First-principles data

Within DFT-PBE, the (10-10) surface of TiVC2 in R-3m (3.5 Å film) is found to have a density of states within about 0.2 eV of the Fermi level of 0.423 states/eV per atom.
Within DFT-PBE, the (112̄0) facet of trigonal CaAl₂Si₂ in P3̄m1, No. 164 (4.2 Å slab) is found to have a theoretical band gap of 0.7 eV. Measurements on bulk CaAl2Si2 (CaAl2Si2 type, P-3m1) find a band gap of 0 eV (a metal, no gap).
rhombohedral Hf₄NbN₅ in R3̄m, No. 166 was studied in DFT-r2SCAN, where its formation energy equals -1.8 eV/atom.
Within HSE06@PBE, the (112̄0) facet of trigonal ordered Cd₀.₅Zn₀.₅Te in P3m1, No. 156 (6.7 Å slab) is found to have a theoretical band gap of 2.6 eV.
Within DFT-PBE, the (112̄0) facet of hexagonal ScH₂Cl in P6/mmm, No. 191 (3.6 Å slab) is found to have a distance between the film's outermost nuclei of 2.300 Å and a shortest distance between two atoms of 1.932 Å.
A S atom occupying an O lattice site in cubic Sr₂MgReO₆ in Fm3̄m, No. 225 (1 out of 24) was studied in DFT (LDA), where its density of states within about 0.4 eV of the Fermi level equals 0.365 states/eV per atom, its net spin moment of the cell equals 0.008 μB and its largest spin moment on one atom equals 0.003 μB.
Within DFT (LDA), tetragonal K₂MgNiF₆ in P4/mmm, No. 123 is found to have a net magnetic moment of 0.2 μB/atom.
The (101̄0) facet of aluminum nitride (8.1 Å slab) was studied in SevenNet-0+D3(BJ) (machine-learned potential), where its surface energy equals 2.5 J/m2.
The (101) facet of tetragonal WPt in P4/mmm, No. 123 (11.4 Å slab) was studied in DFT-PBEsol, where its density of states within about 0.2 eV of the Fermi level equals 0.970 states/eV per atom.
Within DFT-PBE, a Bi atom occupying a Si lattice site (site 2 of 2) in monoclinic ordered Ge₀.₂₅Si₀.₇₅O₂ in P2/m, No. 10 (1 out of 12) is found to have a net spin moment of the cell of 1 μB and a largest spin moment on one atom of 0.142 μB.
Within DFT-PBEsol, the (110) surface of TiCo2Al in P4/mmm (6.2 Å film) is found to have a mean distance to the nearest neighbour of 2.432 Å, a distance between the film's outermost nuclei of 4.321 Å and a shortest distance between two atoms of 2.353 Å.
The (11-20) surface of InGaN2 in P3m1 (10.1 Å film) was studied in HSE06@PBE, where its theoretical band gap equals 1.6 eV. In experiments on In0.5Ga0.5N (alloy, wurtzite, P63mc), the band gap is 1.75 eV (film, 295 K, optical absorption).
trigonal CaMg₂Ni₃H₉ in P3̄m1, No. 164 was studied in MACE-MPA-0 (machine-learned potential), where its shear modulus (Hill average) equals 41.89 GPa, its Young's modulus (Hill average) equals 109.4 GPa, its highest zone-centre vibration of the computed cell equals 1548 cm⁻¹, its energy of mixing from CaNiH3 and MgNiH3 in the R-3m structure equals 3.849 meV/atom, its Poisson's ratio (Hill average) equals 0.306 and its longitudinal speed of sound in a polycrystal equals 6.263 km/s.
A freestanding sheet of monoclinic ordered Hf₀.₅Zr₀.₅S₁.₅Te₀.₅ in Cm, No. 8 (2-layer) was studied in r²SCAN+D3(BJ) (remark: doubtful: the gap is so narrow that the bands may be crossed or inverted), where its theoretical band gap equals 0.1 eV.
Within PET-OMAD-S (machine-learned potential), the (110) facet of orthorhombic ordered Na₀.₅Li₀.₅AlSe₂ in C222₁, No. 20 (13.2 Å slab) is found to have a surface energy of 0.3 J/m2.
tetragonal ordered ZnS₀.₄Se₀.₄Te₀.₂ in I4̄m2, No. 119 was studied in DFT-PBE, where its formation energy equals -0.7 eV/atom.